PBEsol predicts that Y4P2Se3 (P-6m2) has a volume per atom of 25.8 Å³ per atom.

RPBE gives a neutral Mo-on-Ni antisite in MoPtNi (Imm2) (27-atom cell, from the pure elements) (remark: doubtful: it includes the strain energy of another functional's geometry) a formation enthalpy of 1.52 eV.

PBEsol gives ZrTa4C5 (C2/m) an a-axis lattice constant of 10.51 Å, a unit-cell parameter b of 3.167 Å, a c of 7.763 Å, a mass per unit volume of 12.93 g cm⁻³, a mean nearest-neighbor separation of 2.217 Å and a β angle of the conventional unit cell of 119.5 °.

PBEsol gives In4Al2B2Sb3As5 (Amm2) (remark: doubtful: it includes the strain energy of another functional's geometry) an energy relative to the composition-weighted average of In2AlBSb4 and In2AlBAs4 in their Pmm2 forms of 1.829 meV/atom.

r2SCAN predicts that Sc2InAl3Mg3O12 (Cm) has a ΔHf of -3.18 eV/atom.

PBE+D3(BJ) gives a freestanding sheet of NbWMoS6 (Cm) (1L) a mean nearest-neighbor separation of 2.415 Å, a height difference Δz between the highest and lowest atoms of 3.149 Å, an a-axis lattice constant of 3.220 Å and a unit-cell parameter b of 16.74 Å.

AM05 predicts that the (001) surface of Ni3Al4 (C2/m) (9.1 Å film) (remark: doubtful: it includes the strain energy of another functional's geometry) has a γ_surf of 1.76 J/m^2.

r2SCAN+D3(BJ)-ATM gives a freestanding sheet of CaCdBr4 (P2/m) (2L) a conduction band minimum below the vacuum level of 3.85 eV.

PBEsol gives a (001)-oriented surface of karrooite (MgTi2O5) (Cmcm) (thickness t = 10.0 Å) a γ_surf of 1.28 J/m^2.

RPBE predicts that Al8As7P (P3m1) (remark: doubtful: it includes the strain energy of another functional's geometry) has an energy relative to the composition-weighted average of AlAs and AlP in their P63mc forms of 2.882 meV/atom.

r2SCAN gives Ag on the Ni site (AgNi) in CaNiZnP2 (I-4m2) (1 of 5 replaced) a DOS near EF (about ±0.4 eV) of 0.370 states/eV per atom.

PBE+D3(BJ) gives Al2AsP (010) (Pmc2_1) (thickness t = 13.6 Å) (remark: doubtful: it includes the strain energy of another functional's geometry) a γ_surf of 0.93 J/m^2.

PBEsol gives a (10-10)-oriented slab of Ta2C (~8 Å thick) a workfunction of 3.76 eV.

LDA gives W on the Sc site (WSc) in CsCl-type ScAl (1 of 16 replaced) (remark: doubtful: it includes the strain energy of another functional's geometry) a substitution energy E_sub of 2.11 eV.

vdW-DF gives CdO (F-43m) a volume per atom of 17.8 Å³ per atom. Experiment gives CdO (Fm-3m) a volume of 12.94 Å³/atom (diffraction).

r2SCAN gives a neutral interstitial B atom (B_i) in Rh (27-atom supercell) a maximum host-atom displacement of 0.123 Å.